Computed values

MS0 gives CaMn2Bi2 (P2_1/m, monoclinic) (remark: not the ground state) a total magnetic moment per atom of 1.49 μB per atom. r2SCAN+D3(BJ)-ATM gives SrTaNO2 (P4mm, tetragonal) a static dielectric constant κ of 34.9. In experiments on SrTaNO2 (alloy, I4/mcm), the static permittivity is 80 (film, capacitance). GGA-PBEsol predicts that Ba2SrB2O6 (R-3m, rhombohedral) has a CBM effective mass of 0.52 m_e. vdW-DF-cx gives Ta2GaC (R-3m, rhombohedral) a calculated band gap of 0.00 eV. PBEsol+SOC predicts that Cd2MnS3 (P63mc) (+3% biaxial strain in the (11-20) plane) (remark: not the ground state) has a largest on-site spin moment of 4.353 μ_B and a max. abs. orbital moment on a single atom of 0.002 μ_B. SevenNet-l3i5 (machine-learned potential) gives SrMgO2 (P4/nmm, tetragonal) a volume of 14.2 A^3/atom. r²SCAN gives NbPd2 (Immm) a volume of 15.6 A^3/atom. LDA predicts that Pb2GaNbO6 (I4/m, tetragonal) has a calculated band gap of 2.52 eV.